Calculated properties

r2SCAN meta-GGA run on A15 Mo3Si, (111) surface finished: E_surf = 3.04 J/m^2
r2SCAN meta-GGA run on W2B3 [Imm2] finished: total magnetic moment per atom = 0.00 Bohr magnetons per atom
r²SCAN+U run on NbV3O8 [#65] finished: enthalpy of formation = -2.63 eV per atom
r²SCAN+rVV10 run on AuSn3Se2 [#139] finished: enthalpy of formation = -0.32 eV per atom
r²SCAN+rVV10 run on Cu15Mg8Ge8TaTe32 [#82] finished: enthalpy of formation = -0.27 eV per atom
r2SCAN meta-GGA run on AgGaAl2 [#166] finished: enthalpy of formation = 0.02 eV per atom
r2SCAN meta-GGA run on ThGeO4 [I41/a] finished: shear modulus μ = 71 GPa, Young's modulus E = 189 GPa
HSE06 hybrid DFT run on CaBe2P2 [#164] finished: enthalpy of formation = -0.83 eV per atom
PBEsol-1/2 on Ag 4d and Se 4p run on Ag3InGa2Se6 [I-4], shells: Ag 4d Se 4p finished: energy gap from PBEsol-1/2 with corrected silver 4d and selenium 4p states = 1.49 eV
r2SCAN meta-GGA run on Sr7In3N2 [#65], (100) surface finished: workfunction = 2.76 eV
derived from a search for surface states (r²SCAN) run on laurite (RuS2) finished: bulk bandgap retention at the surface with a semilocal functional = 73 %
HSE06 hybrid DFT run on Mg3InN [#221] finished: enthalpy of formation = -0.33 eV per atom
r²SCAN+rVV10 run on Rh2MoO6 [P42/mnm], (100) surface finished: workfunction = 5.98 eV
r²SCAN+rVV10 run on half-Heusler TiNiSn finished: volume = 17.0 Å³ per atom; vs lab value: volume = 17.44 Å³/atom (diffraction)
r2SCAN meta-GGA run on Zn3Ta2O8 [#15] finished: bulk modulus K = 133 GPa
r²SCAN+rVV10 run on Sr2MgZr3O9 [#123] finished: volume = 14.0 Å³ per atom
the study of doping limits (r²SCAN+rVV10, against HSE06's band edges) run on LiGaSe2 [#122] finished: n-type pinning energy below the CBM = 0.64 eV, p-type pinning energy relative to the VBM = 0.30 eV, larger of the doping-limit offsets E_C − E_lim(n) and E_lim(p) − E_V = 0.64 eV
r²SCAN+U run on SrV2O5 [#59] finished: enthalpy of formation = -2.81 eV per atom
r²SCAN+rVV10 run on V4Zn5 [#139] (remark: the magnetic order is undecided) finished: maximum local moment m_max = 0.72 μB, saturation magnetic polarisation J_s = 0.00 T, abs(P(E_F)) = 0.00 %, energy advantage of parallel spin alignment over the best alternative arrangement = -1 meV per magnetic atom
r2SCAN meta-GGA run on YTh3N [#221] finished: density = 10.04 g/cm³, formation energy ΔE_cp relative to the most competing phases = 121 meV/atom, cohesive energy (E_coh) = 6.01 eV per atom, total density of states (TDOS) at E_F = 1.16 per eV per atom
r2SCAN meta-GGA run on AlV2O4 [#227] finished: crystal elongation from the Wulff construction = 1.02, Wulff shape flatness = 1, surface energy weighted by Wulff facet area fractions = 1.96 J/m^2, formation energy ΔE_f for a 5 nm crystallite = -2.676 eV per atom, degree of sphericity of the equilibrium crystal habit = 0.96, contribution of {001} to the surface area of the equilibrium crystal shape (ECS) = 3.3 %
r2SCAN meta-GGA run on Zr2Ni6Cu [#12], (001) surface, no spin finished: E_surf = 2.22 J/m^2
r2SCAN meta-GGA run on TbAl4 [#74], (001) surface finished: E_surf = 1.26 J/m^2
r2SCAN meta-GGA run on Th3GeO8 [#121] finished: total magnetic moment per atom = 0.00 Bohr magnetons per atom